Computed values

PBEsol on HSE06 bands+SOC run on CsInS2 (I4/mcm) finished: directionally averaged electron mobility at 300 K = 88.19 cm²/(V s), 300 K electron mobility parallel to the basal plane = 74.73 cm²/(V s), electron mobility μ_e in the c direction at 300 K = 115.1 cm²/(V s)
PBEsol on HSE06 bands+SOC run on YTlSe₃ (No. 160) finished: directionally averaged electron mobility at 300 K = 247.0 cm²/(V s), 300 K electron mobility parallel to the basal plane = 219.4 cm²/(V s), electron mobility μ_e in the c direction at 300 K = 302.2 cm²/(V s), isotropically averaged hole mobility (T = 300 K) = 37.20 cm²/(V s), mobility of holes parallel to the basal plane at T = 300 K = 24.08 cm²/(V s), hole mobility μ_h along [001] at 300 K = 63.45 cm²/(V s)
PBEsol on HSE06 bands+SOC run on GaAlSb₂ (No. 160) finished: directionally averaged electron mobility at 300 K = 10330 cm²/(V s), 300 K electron mobility parallel to the basal plane = 11370 cm²/(V s), electron mobility μ_e in the c direction at 300 K = 8242 cm²/(V s), mean electron mobility in the plane of strain at 300 K = 11370 cm²/(V s), electron mobility perpendicular to the strained plane at 300 K = 8242 cm²/(V s) [measured: Al0.5Ga0.5Sb (alloy, F-43m): electron mobility = 119 cm²/(V s) (film, 4.1e+17 carriers per cm³, 300 K, Hall mobility, n-type, Te-doped, in the dark)]
PBEsol on HSE06 bands+SOC run on ZnTe (No. 181) (remark: doubtful) finished: directionally averaged electron mobility at 300 K = 1823 cm²/(V s), 300 K electron mobility parallel to the basal plane = 1638 cm²/(V s), electron mobility μ_e in the c direction at 300 K = 2192 cm²/(V s), isotropically averaged hole mobility (T = 300 K) = 164.1 cm²/(V s), mobility of holes parallel to the basal plane at T = 300 K = 56.69 cm²/(V s), hole mobility μ_h along [001] at 300 K = 378.9 cm²/(V s) [measured: ZnTe (F-43m): electron mobility = 340 cm²/(V s) (298 K), hole mobility = 100 cm²/(V s) (298 K); ZnTe (phase not stated): electron mobility = 340 cm²/(V s) (single crystal, n-type, strongly illuminated); ZnTe (zinc blende, F-43m): hole mobility = 100 cm²/(V s) (approximate); ZnTe (zincblende, F-43m): electron mobility = 340 cm²/(V s) (300 K, intrinsic)]